With rev-vdW-DF2, we obtain for InNbS₂ in #187 a volume of 21 Å3/atom.
Calculations on K₃H in #164 with r2SCAN+rVV10 yield a volume of 45 Å3/atom.
Calculations on CaAl2Si2-type BaMg₂As₂ with DFT-HSE06 yield a theoretical band-gap energy of 1.7 eV.
With r2SCAN+rVV10, we obtain for YSc₂Se₃Cl₃ in #2 a ΔHf of -2.3 eV/atom.
With DFT-r2SCAN, we obtain for K₅ReO₆ in #12 a ΔHf of -1.8 eV/atom.
With vdW-DF3-opt2, we obtain for AgBr₈ in #12 a magnetization M of 0.0 μB per atom.
Calculations on MgIr₂Pt in #44 with DFT-r2SCAN yield a theoretical band-gap energy of 0.0 eV.
In the lab, Na3PO2S2 (Pbca) shows a volume of 18.17 Å³/atom (diffraction). With r2SCAN+rVV10, we obtain for Na3PO2S2 in C2 a volume of 18 Å3/atom.
With DFT-r2SCAN, we obtain for tetragonal double perovskite barium yttrium tantalate a crystallographic density Dx of 7.05 g/cc, an energy relative to competing phases of -85 meV per atom and an atomization energy per atom of 6.80 eV/atom.
Calculations on Lu₃(BO₃)(CO₃)₃ in #167 with DFT-r2SCAN yield a crystallographic density Dx of 5.40 g/cc, an energy relative to competing phases of 31 meV per atom and an atomization energy per atom of 6.60 eV/atom.
With DFT-r2SCAN, we obtain for Li8B18O in C2/m a ΔHf of -0.5 eV/atom.
Calculations on BaPbTi₂O₆ in #38 with DFT-HSE06 yield a theoretical minimum direct energy gap of 3.94 eV.